formula, symmetry, system, lab value, theory, remark, result
NbPt3, I4/mmm, "neutral Pt vacancy (VPt) (site 1 of 2), Pt-rich environment, 36 atoms per supercell", -, HSE, doubtful: it includes the strain energy of another functional's geometry, formation energy 1.8 eV
Rb2K2BeAs2, -, "(11-20) surface slab, ~8 Å thick, indexed on the ordered crystal's axes, outermost Be replaced by Mg", -, GGA-PBEsol, -, ionization energy 2.9 eV
TiNb2Ge6, C222, -, -, GGA-PBEsol, -, elastic Debye temperature 502.4 K
Pt9Sn2Sb, P4/mmm, "Ir substituting for Pt (site 2 of 4), 1 in 18", -, GGA-PBEsol, -, lattice constant a 4.020 Å; lattice constant c 11.98 Å; mean distance from the doped site to its 12 nearest neighbours 2.818 Å; change in volume per atom -0.341 %
B5P2As2Sb, R3m, "Si atom occupying an As lattice site (SiAs) (site 2 of 2), substituted fraction x = 1/6", -, PET-OMAD-S (machine-learned potential), -, substitution energy 0.5 eV
Fe6SiGe2, P-62m, -, -, SCAN, -, density of states within about 0.4 eV of the Fermi level 0.449 states/eV per atom; spin polarisation near the Fermi level -62.11 %; largest spin moment on one atom 2.543 μB
Mg3Y3PtPd2, P31m, -, -, vdW-DF-C09, -, density of states within about 0.4 eV of the Fermi level 0.732 states/eV per atom
Cd3Hg2S2Se3, R3m, "Zn atom occupying a Cd lattice site (ZnCd) (site 1 of 3), Zn doping level: 11.1%", -, HSE, -, lattice constant a 4.261 Å; lattice constant c 52.14 Å; mean distance from the doped site to its 4 nearest neighbours 2.486 Å; change in volume per atom -1.507 %
BaAsF, Cmcm, -, -, GGA-PBEsol, -, lowest optical phonon at the zone centre (negative if imaginary) 79.24 cm⁻¹
Mo2C, P-31m, "(10-10)-oriented surface, thickness t = 4.5 Å", "bulk MoC0.5 (alloy, β, hexagonal, P63/mmc): band gap 0 eV (a metal, no gap)", HSE, -, computed band gap 0.0 eV
scheelite-type LuVO4, I41/a, "Ta substituting for V, 1 in 4", undoped LuVO4 (I41/amd): band gap 3.87 eV (luminescence excitation spectra), HSE, -, computed widest gap near the Fermi level 4.256 eV; computed gap between filled and empty levels 4.256 eV
Ba2TiSnO6, Amm2, "neutral Cu interstitial, 30-atom cell", -, Hartree-Fock, doubtful, net spin moment of the cell 1 μB; largest spin moment on one atom 0.789 μB
Cd2Hg4Se3S3, P1, -, -, SOGGA11, -, energy of mixing from CdHg2Se3 and CdHg2S3 in the Cc structure 6.144 meV/atom
CaGa2Sn, Pnma, "(001)-oriented surface, thickness t = 11.3 Å", -, r²SCAN, -, mean distance to the nearest neighbour 2.768 Å; distance between the film's outermost nuclei 10.40 Å; shortest distance between two atoms 2.498 Å
Ba3Sb2O, Pbam, "Si atom occupying a Sb lattice site (SiSb) (site 1 of 2), substituted fraction x = 1/16", -, HISS, doubtful, computed widest gap near the Fermi level 0.552 eV; computed gap between filled and empty levels 0.552 eV
FeCo2Ni, P4mm, "(110)-oriented surface, thickness t = 5.2 Å", -, MEAM (force field), -, surface energy 2.1 J/m²
BaMn2Ge2, I4/mmm, "(101) surface, 11.5 Å film", -, HSE, doubtful, work function 4.1 eV
GeTe, R-3m, "nanosheet, layer number N = 1", "GeTe (R3m): electron affinity 4.2 eV (2e+20 carriers per cm³, from Al-Al2O3-GeTe junction, tunnelling)", DFT-LDA, -, electron affinity 4.1 eV
CsMgTlCl6, P312, "Se atom occupying a Cl lattice site (SeCl), substituted fraction x = 1/18", -, AM05, doubtful: it includes the strain energy of another functional's geometry, substitution energy 2.4 eV
HfMoO4, I41/amd, "(110)-oriented surface, thickness t = 7.0 Å", -, GGA-PBEsol, -, ionization energy 3.6 eV
Zr2Al, Cmcm, -, -, r²SCAN, -, bulk modulus 107 GPa
D019 Mn3Ge, -, "Zn atom occupying a Ge lattice site (ZnGe), substituted fraction x = 1/6", -, r²SCAN, -, density of states within about 0.4 eV of the Fermi level 0.736 states/eV per atom; spin polarisation near the Fermi level -38.14 %; net spin moment of the cell 63.34 μB; largest spin moment on one atom 3.646 μB
MgZn2Se2Te, Imm2, "(100)-oriented surface, thickness t = 4.1 Å", -, GGA-PBEsol, -, electron affinity 3.2 eV
KCu3Se2, C2/m, "neutral Se vacancy (VSe) (4-fold site), pure-element reservoirs, 36-atom supercell", -, SCAN+rVV10, doubtful: it includes the strain energy of another functional's geometry, formation energy 2.2 eV
AgAlTe2, Pmn21, "(110)-oriented surface, thickness t = 7.9 Å", -, GGA-PBEsol, doubtful: this method may have relaxed the cell to another structure than the given one, ionization energy 5.4 eV
H4MnO2Cl2, C2/m, "neutral H vacancy, 36-atom cell, from the pure elements", -, DFT-LDA, not the ground state; doubtful: it includes the strain energy of another functional's geometry, formation energy 1.7 eV
MoRuRhCo, Pmm2, -, -, GGA-PBEsol, -, volume 13 Å³ per atom
Cu2ZnSnS4, I-42m, "Be atom occupying a Sn lattice site (BeSn), substituted fraction x = 1/4", -, HSE, -, computed widest gap near the Fermi level 0.848 eV; computed gap between filled and empty levels 0.000 eV; largest spin moment on one atom 0.124 μB
Pd3In, Pm-3m, -, -, GGA-PBEsol, -, density of states within about 0.4 eV of the Fermi level 0.777 states/eV per atom; shear modulus (Hill average) 46.97 GPa; Young's modulus (Hill average) 129.2 GPa; elastic constant C11 203.0 GPa; elastic constant C12 158.0 GPa; elastic constant C44 76.48 GPa
Cd5SSeTe3, Cm, -, -, HSE, -, lattice constant a 23.37 Å; lattice constant b 4.482 Å; lattice constant c 6.310 Å; density 5.510 g/cm³; mean distance to the nearest neighbour 2.691 Å; β of the conventional cell 105.6 °
Bi3InS6, P21/m, -, -, SCAN+rVV10, -, computed smallest direct gap 0.894 eV
Y2Pt3CuGe4, P-4m2, "neutral Y antisite on the Pt site (YPt) (5-fold site), calculated in a cell of 30 atoms", -, r2SCAN+SOC, -, density of states within about 0.4 eV of the Fermi level 0.368 states/eV per atom